Calculated properties

PBEsol run on Pd2Ni2SiGe3 [Pm], -3% biaxial strain in the (001) plane finished: average volume per atom = 14 A^3/atom
PBE+D3(BJ)-ATM run on In2GaAlO6 [No. 187] finished: average volume per atom = 11 A^3/atom
r2SCAN run on NaTiMn2F10 [No. 43] finished: calculated k-mesh bandgap (can be wider than the actual bandgap, values under 0.1 eV given as 0) = 0.00 eV
rSCAN run on GeSe, sheet (remark: doubtful) finished: ionization energy = 6.0 eV
PBEsol run on B2 nickel monoaluminide [No. 221], at 1.5 GPa finished: average volume per atom = 12 A^3/atom [experiment: NiAl (Pm-3m) at ambient pressure: volume 11.96 Å³/atom (diffraction)]
PBE0@PBE run on BaSrHfZrO6 [P4/nmm] finished: calculated Eg^dir = 5.971 eV
PET-OMat-S (machine-learned potential) run on Zr3Si2 [No. 127] finished: formation enthalpy = -0.9 eV atom⁻¹ [experiment: formation enthalpy -385 kJ/mol (298 K)]
CHGNet 0.3.0 (machine-learned potential) run on chalcopyrite ZnGeAs2 [I-42d], -2% uniaxial strain along [001] finished: energy difference ΔE with respect to the unstrained lattice = 0.431 meV/atom, axial stress under uniaxial loading (tensile positive) = -0.247 GPa
r2SCAN run on CdHg2Se3 [No. 156] finished: average volume per atom = 29 A^3/atom
PET-MAD-S 1.6 (machine-learned potential) run on Au2InScF6 [No. 225] finished: average volume per atom = 15 A^3/atom
PBEsol run on TlGaSeTe [P4mm], at 2 GPa (remark: doubtful) finished: cell parameter a = 3.412 angstrom, length of lattice vector c = 8.239 angstrom, mass per unit volume = 8.319 g/cm^3, nearest-neighbor distance averaged over all atoms = 3.011 angstrom, minimum first-shell distance around Se = 2.701 angstrom, longest Se bond length in the first coordination shell = 2.701 angstrom
PET-OMat-S (machine-learned potential) run on CuAu-ordered Ga2AsSb finished: average volume per atom = 27 A^3/atom
r2SCAN run on GeSb2S2Te2 [No. 44] finished: formation enthalpy = -0.1 eV atom⁻¹
PBEsol run on HZO [No. 7], +0.5% biaxial strain in the (001) plane finished: average volume per atom = 11 A^3/atom
PBEsol run on Pt4S3Se3Te2 [No. 6], -1.6% uniaxial strain along [010] finished: cell parameter a = 5.137 angstrom, unit-cell parameter b = 3.689 angstrom, length of lattice vector c = 13.03 angstrom, mass per unit volume = 9.206 g/cm^3, nearest-neighbor distance averaged over all atoms = 2.466 angstrom, minimum first-shell distance around Pt = 2.391 angstrom
LDA run on TlAs [No. 221] finished: formation enthalpy = 0.3 eV atom⁻¹
PBE run on zinc metatitanate [No. 148], on the lattice of CdTiO3 finished: mean electronic dielectric constant ε∞ = 5.523, long-wavelength refractive index n∞ averaged over polarisation directions = 2.350, birefringence n∥ − n⊥ relative to the optic axis = -0.345
HSE06 run on MgMn3S4 [No. 115] finished: calculated bandgap energy = 3.3 eV
PBEsol run on V4GaS8 [F-43m] finished: formation enthalpy = -1.0 eV atom⁻¹
PBEsol run on RuMoN2 [P4/mmm] finished: calculated bandgap energy = 0.0 eV
r2SCAN+SOC run on Ta3NbS7Se [No. 156], +1.5% biaxial strain in the (0001) plane (remark: doubtful) finished: electronic DOS in a window of about ±0.4 eV centered on the Fermi energy = 0.627 states/eV per atom
HSE06 run on YSc2N3 [P-3m1], +1.6% uniaxial strain along [1-100], other dimensions held (remark: doubtful: the step to a band edge, which was taken from another method's bands, may not hold here) finished: calculated bandgap energy = 0.9 eV
PBE+U run on CoGeCrO4 [No. 62] finished: formation enthalpy = -1.8 eV atom⁻¹
PBE run on Fe2PtNi [No. 156] finished: direction-averaged ρλ = 7.651 10⁻¹⁶ Ω m², in-plane ρ0 × λ (⊥ c) = 6.184 10⁻¹⁶ Ω m², c-axis resistivity–mean free path product = 14.56 10⁻¹⁶ Ω m²